We ran r2SCAN+rVV10 on ZrTa2Te6 in C2/m and found that its volume is 28.4 Å³ per atom.
When La3AuGe2 in Pnma is calculated with r2SCAN meta-GGA, the volume is 28.0 Å³ per atom.
We ran r2SCAN meta-GGA on ordered TiIn0.2Al0.8 in P4/mmm and found that its volume is 16.6 Å³ per atom.
We ran r2SCAN+rVV10 on Ba4AgGaS6 in P21/c and found that its volume is 27.0 Å³ per atom.
When Sr5La3Mn4W4O24 in P1 is calculated with r2SCAN+U, the volume is 13.1 Å³ per atom.
When YNi2Sb in P63/mmc is calculated with r2SCAN meta-GGA, the volume is 17.4 Å³ per atom.
We ran r2SCAN meta-GGA on CaLu2S4 in Pnma and found that its volume is 22.6 Å³ per atom. Experimentally, CaLu2S4 (Pnma) has a volume of 22.62 Å³/atom (diffraction).
We ran r2SCAN meta-GGA on Mg3CuAg2 in P4/mmm and found that its volume is 17.1 Å³ per atom.
When LaHfCu in P4/nmm is calculated with r2SCAN meta-GGA, the volume is 23.1 Å³ per atom.
When C10H10FNO3S in P-1 is calculated with r2SCAN+rVV10, the volume is 9.8 Å³ per atom.
We ran r2SCAN+U on FeSnSbO6 in P-31c and found that its volume is 11.4 Å³ per atom.
We ran r2SCAN+U+rVV10 on TiI2Cl in Amm2 and found that its volume is 34.1 Å³ per atom.
We ran r2SCAN meta-GGA on Ag5Au4Ge in P4/mmm and found that its volume is 17.5 Å³ per atom.
We ran r2SCAN meta-GGA on Sc2Ni in C2/m and found that its volume is 19.2 Å³ per atom.
We ran r2SCAN meta-GGA on Ba3In3Ga2 in P63/mmc and found that its volume is 31.6 Å³ per atom.
When Y3ZrBi5 in P63/mcm is calculated with r2SCAN+rVV10, the volume is 27.8 Å³ per atom.
When LaPd4Zn8 in I4/mmm is calculated with r2SCAN meta-GGA, the volume is 16.1 Å³ per atom.
We ran r2SCAN+rVV10 on K2AgNbS4 in Fddd and found that its volume is 27.4 Å³ per atom. Experiment gives it a volume of 27.62 Å³/atom (diffraction).
We ran r2SCAN+rVV10 on Rb2CdZnP2 in P-6m2 and found that its volume is 27.7 Å³ per atom.
We ran r2SCAN meta-GGA on Mn2IrPt5 in Pbam and found that its volume is 14.8 Å³ per atom.
When ScPd6Sb in P4/mmm is calculated with r2SCAN meta-GGA, the volume is 15.9 Å³ per atom.
We ran r2SCAN meta-GGA on ZrTaZn4 in F-43m and found that its volume is 15.5 Å³ per atom.
When C14H14O2 in P-1 is calculated with r2SCAN+rVV10, the volume is 8.5 Å³ per atom.
When Co6NiRh in P-6m2 is calculated with r2SCAN meta-GGA, the volume is 11.2 Å³ per atom.
We ran r2SCAN meta-GGA on Mn3Pd2Pt3 in Cmmm and found that its volume is 14.8 Å³ per atom.
We ran r2SCAN+rVV10 on K2PbPuSe4 in P2/m and found that its volume is 30.3 Å³ per atom.
We ran r2SCAN meta-GGA on TiTa4Nb in P-3m1 and found that its volume is 17.9 Å³ per atom.
We ran r2SCAN meta-GGA on Mg4Ni7Ge6 in Im-3m and found that its volume is 13.8 Å³ per atom.
We ran r2SCAN meta-GGA on Y2PdN2 in I4/mmm and found that its volume is 15.1 Å³ per atom.
When Sr3CoRuO6 in C2/c is calculated with r2SCAN+U, the volume is 13.6 Å³ per atom.
When KTiI3 in P1 is calculated with r2SCAN+U+rVV10, the volume is 38.3 Å³ per atom.
We ran r2SCAN meta-GGA on Mg2Zn3Ga4 in Fmmm and found that its volume is 17.1 Å³ per atom.